Computed values

We ran DFT-r2SCAN on Mg2Cd2S2TeSe (space group Pm) and found that its V/N is 27 Å³/atom.
When Al_{Sb} in tin antimonide SnSb3 (space group R-3m) (substituted fraction x = 1/24) is calculated with DFT-PBEsol, the substitutional energy is 0.4 eV.
When V_{Al}^0 in tantalum iridium aluminum antimonide Ta2Ir2AlSb (space group Fdd2) (24 atoms per supercell) is calculated with optB88-vdW, the calculated highest occupied to lowest unoccupied eigenvalue gap is 0.000 eV.
We ran SCAN+rVV10 on Ti2Te5Se (space group Pm) (remark: doubtful: it includes the strain energy of another functional's geometry) and found that its TiSe3–TiTe3 mixing energy (P21/m endmembers as reference) is 0.819 meV/atom.
We ran DFT-r2SCAN on Re substituting for V in A15 V3Au (space group Pm-3n) (1 in 24) (remark: doubtful: the cells may be in different spin or electronic states, so their differences needn't come from the stated change) and found that its density of states N(E) averaged over approximately EF ± 0.4 eV is 1.014 states/eV per atom.
When Tl2MnCl2Br4 (space group I4/mmm) is calculated with DFT-PBEsol, the formation energy per atom is -0.9 eV/atom.
We ran DFT-PBEsol on a (010)-oriented surface of strontium oxide SrO2 (space group C2/c) (3.8 Å thin film) and found that its E_vac − E_VBM is 4.6 eV.
When a (100)-oriented surface of Ba2CdAsBi (space group Cmc21) (9.4 Å thin film) is calculated with DFT-HSE06, the surface energy γ is 0.6 J/m².
When In4S2SeTe3 (space group Imm2) is calculated with DFT-r2SCAN, the density of states N(E) averaged over approximately EF ± 0.4 eV is 0.337 states/eV per atom.
We ran r2SCAN+SOC on intermetallic Sr2AgZn (space group P4/mmm) and found that its density of states N(E) averaged over approximately EF ± 0.4 eV is 0.718 states/eV per atom.
We ran DFT-r2SCAN on a (010)-oriented surface of cadmium zinc oxide CdZnO2 (space group Cmc21) (19.0 Å thin film) and found that its conduction band minimum below the vacuum level is 5.3 eV.
When the bismuth indium selenide BiIn3Se6 (space group P21/m) is calculated with MACE-MPA-0+D3(BJ) (machine-learned potential), the V/N is 27 Å³/atom.
When LaY5Sb3As3 (space group Cm) is calculated with DFT-PBEsol, the density of states N(E) averaged over approximately EF ± 0.4 eV is 0.171 states/eV per atom and the LaY5Sb6–LaY5As6 mixing energy (C2/m endmembers as reference) is 26.99 meV/atom.
When a (001)-oriented surface of magnesium cobalt germanide MgCo4Ge6 (space group I-42m) (4.3 Å thin film) is calculated with SevenNet-l3i5 (machine-learned potential), the surface energy γ is 1.0 J/m².
We ran DFT-PBEsol on a (110)-oriented surface of intermetallic Y2Ni3 (space group Cmce) (6.6 Å thin film) and found that its surface energy γ is 1.7 J/m².
We ran PET-OMat-S (machine-learned potential) on intermetallic Fe6CrMo2Mn3 (space group Immm) and found that its compression modulus is 172 GPa.
When Zr_{Ta} in intermetallic Ta2Au (space group Fmmm) (x_Zr = 8.33%) is calculated with DFT-r2SCAN, the density of states N(E) averaged over approximately EF ± 0.4 eV is 0.671 states/eV per atom.
Experimentally, undoped Cu2ZnSiS4 (orthorhombic wurtz-stannite, Pmn21) has an optical gap of 3.25 eV (optical band edge). We ran DFT-HSE06 on Fe substituting for Zn in Cu2ZnSiS4 (space group Pmn21) (1 in 4) and found that its calculated largest energy gap near the Fermi level is 2.448 eV, its calculated highest occupied to lowest unoccupied eigenvalue gap is 2.448 eV, its total magnetic moment per cell is 4 μ_B and its maximum site-projected spin moment is 3.525 μ_B.
When MgCd3Sn2O8 (space group Pm) is calculated with r2SCAN+D3(BJ), the calculated largest energy gap near the Fermi level is 1.658 eV and the calculated highest occupied to lowest unoccupied eigenvalue gap is 1.658 eV.
When MgZn3O4 (alloy, P63mc) is measured, the band gap is 3.83 eV (film, optical absorption). We ran DFT-HSE06 on a (100)-oriented surface of magnesium zinc oxide MgZn3O4 (space group I4/mmm) (8.5 Å thin film) and found that its calculated band-gap energy is 2.7 eV.
When a (100)-oriented surface of Ga2Al3As3Sb2 (space group Imm2) (8.3 Å thin film) is calculated with DFT-r2SCAN, the surface energy γ is 0.7 J/m².
We ran PBEsol+D3 on SeS3 (space group P1) (remark: doubtful: it includes the strain energy of another functional's geometry) and found that its ΔH_mix from the C2/c end members Se and S is 22.71 meV/atom.
When a (010)-oriented surface of silver selenide Ag2Se (space group Pnma) (9.6 Å thin film) is calculated with r2SCAN+D3(BJ)-ATM, the conduction band minimum below the vacuum level is 4.4 eV.
When Ba_{La}^0 in barium lanthanum ruthenium oxide BaLa2RuO6 (space group R-3) (relative to the pure elements, supercell of 40 atoms) is calculated with vdW-DF2 (remark: doubtful: it includes the strain energy of another functional's geometry), the ΔEf is 1.8 eV.